Computed values

[PBEsol] rubidium calcium trifluoride (RbCaF₃) (space group #221): average volume per atom = 17.5 A^3/atom [measured: volume 17.56 Å³/atom (diffraction)]
[PBEsol] NiAuPd₃Al (space group #187): average volume per atom = 14.4 A^3/atom
[HSE06] Al2PSb (space group I-42d): average volume per atom = 24.5 A^3/atom
[LDA] IrN (space group F-43m): average volume per atom = 11.7 A^3/atom
[r²SCAN+D3(BJ)] HfZrTiTe₆ (space group #8), -1% [010] uniaxial strain: average volume per atom = 29.4 A^3/atom
[vdW-DF-cx] KCl3 (space group R-3m): average volume per atom = 38.0 A^3/atom
[rev-vdW-DF2] alpha-diarsenic tritelluride: average volume per atom = 28.7 A^3/atom [measured: volume 28.25 Å³/atom (diffraction)]
[PBEsol] Be₂ZnSe₂Te (space group #119): average volume per atom = 20.4 A^3/atom